DFT results

Cs2NpBr4Cl2 (space group C2/m)
functional: r2SCAN+U
occupation n_5p per Cs atom: 6.0
barycentre of the filled part of the Cs 5p band referenced to the valence band edge E$_{v}$: -6.56 eV
occupation n_6d per Np atom: 2.2
occupation n_5f per Np atom: 3.8
barycentre of the filled part of the Np 5f band referenced to the valence band edge E$_{v}$: -0.84 eV
occupation n_4p per Br atom: 5.4

D019 Co$_{3}$W
functional: r²SCAN
volume: 11.5 A^3/atom
lab value: volume 11.69 Å³/atom (diffraction)

GaCa$_{2}$SrO (space group #123)
functional: r²SCAN
volume-normalised absorption cross-section of a small spherical particle in water over 400–700 nm: 17 μm²/μm³
volume-normalised absorption cross-section of a small spherical particle in water over 700–1350 nm: 14 μm²/μm³

Cu3Mn5Cl16 (space group Cm)
functional: r2SCAN+U
energy above the convex hull: 44 meV atom⁻¹
calculated density: 3.22 g/cm³